Computed values

Tin replacing tellurium in GaZn2CuTe4 (I-42m) was studied in the study of a defect (r2SCAN, against HSE06's band edges), where its defect's formation energy in mid-gap, under the growth that favours it equals 1.81 eV.
ScIrO4 (P2/c) was studied in r²SCAN, where its net moment equals 0.00 μB/atom.
Within r²SCAN, Ti7GeV16O56 (R-3) is found to have a volume of 15.3 Å³/atom.
Within r²SCAN, SnAlO3 (P-31m) is found to have a net moment of 0.00 μB/atom.
SrPt2As2 (P21/c) was studied in r2SCAN+rVV10, where its bulk modulus equals 112 GPa.
Al3CuSc3Ge2(11-20) (P-62m) was studied in r²SCAN, where its surface energy equals 1.33 J/m2.
Carbon in an interstitial position in Zr5HfN5 (C2/m) was studied in r²SCAN, where its binding energy of one added C atom equals 2.16 eV, its volume that one added C atom takes up equals 1.8 Å³ and its change of the cell's net moment with one C atom added equals 0.00 μB.
Within r²SCAN, Lu2O3 (Ia-3) is found to have a calculated gap's slope with the logarithm of the volume of -2.40 eV, a gap's slope with pressure of 14.7 meV per GPa and a calculated least direct gap's slope with the logarithm of the volume of -2.40 eV.
Ni2Th(11-22) (P6/mmm) (no spin) was studied in PBEsol, where its surface energy equals 1.50 J/m2.
Within the study of adsorption in HSE06+D4 (starting from r2SCAN's structures), VTi(100) (P2_1/m) is found to have an adsorption energy of H by HSE06+D4 of -1.29 eV, an adsorption energy of OH by HSE06+D4 of -2.44 eV and an adsorption energy of H less that of OH by HSE06+D4 of 1.15 eV.
Within r²SCAN, GaNi27Si26(111) (Pm-3m) (no spin) is found to have a surface energy of 0.70 J/m2.
Within LDA, BiTe (P-3m1) is found to have a volume of 32.8 Å³/atom. Experiment gives it a volume of 33.89 Å³/atom (diffraction).
In4Au2Yb (P2_1/m) was studied in r2SCAN+rVV10, where its bulk modulus equals 78 GPa.
Within r2SCAN+U+rVV10, the (01-12) surface of V3MoO6 (R3) is found to have a surface energy of 1.63 J/m2.
Within the RPA on formation and cohesion (on r2SCAN's orbitals), BiIn2Sb (I-42d) is found to have a formation energy by the RPA of -0.08 eV per atom and a cohesive energy by the RPA of 2.63 eV per atom.
La2Pd6B (Fm-3m) was studied in r²SCAN, where its mean surface energy of the equilibrium shape equals 1.004 J/m², its flatness of the equilibrium shape equals 1, its elongation of the equilibrium shape equals 1, its sphericity of the equilibrium shape equals 0.91 and its formation energy of a 5 nm particle equals -0.605 eV per atom.
Boron in an interstitial position in InZr2N (P6_3/mmc) was studied in r²SCAN, where its binding energy of one added B atom equals -1.78 eV, its volume that one added B atom takes up equals 5.0 Å³ and its change of the cell's net moment with one B atom added equals 0.00 μB.
Within r2SCAN+rVV10, α-Ta2C is found to have a shear modulus of 152 GPa and a Young's modulus of 385 GPa.
Within the study of a defect (r2SCAN, along one configuration coordinate), silicon replacing vanadium in V2BiLaO8 (I-4m2) is found to have a defect's Huang-Rhys factor of 26.7 and a room-temperature width of the acceptor's emission band of 0.743 eV.
Within r2SCANh, AlGaN2 (P3m1) is found to have a calculated band gap of 4.19 eV.
Within r2SCAN+rVV10, Ga2Mn2S5(0001) (P-3m1) is found to have an ionization energy of 4.76 eV.
AlGa3Y3 (C2/m) was studied in r²SCAN, where its volume equals 22.3 Å³/atom.
LaPd3Si2 (C2/m) was studied in r²SCAN, where its shear modulus equals 52 GPa and its Young's modulus equals 137 GPa.
HAs3O6 (P2_1/c) was studied in r2SCAN+rVV10, where its depth of the self-trapped hole's level equals 2.04 eV and its hole self-trapping energy equals 0.634 eV.
InAgSiS4 (I-4) was studied in r²SCAN, where its volume equals 24.2 Å³/atom.
Within r2SCAN+rVV10, In2MgTe4 (I-4) is found to have a volume of 35.2 Å³/atom.
Within HSE06 with spin-orbit coupling where it matters, at 300 K, AlInP2 (P-4m2) is found to have a density-of-states mass of the holes in HSE06 of 0.59 mₑ.
Within r²SCAN, Ni5Ge3(31-3) (C2/c) (no spin) is found to have a work function of 4.87 eV.
Iron in an interstitial position in V4SiC2 (Cmcm) was studied in r²SCAN, where its binding energy of one added Fe atom equals -2.79 eV, its volume that one added Fe atom takes up equals 13.3 Å³ and its change of the cell's net moment with one Fe atom added equals 0.00 μB.
Sn3AgSr3 (C2/m) was studied in r²SCAN, where its shear modulus equals 27 GPa and its Young's modulus equals 66 GPa.
Ca2NbO4Br (Pbcm) was studied in r²SCAN, where its energy of formation equals -3.00 eV/atom.
BaNi3Si2 (C2/m) was studied in r²SCAN, where its net moment equals 0.00 μB/atom.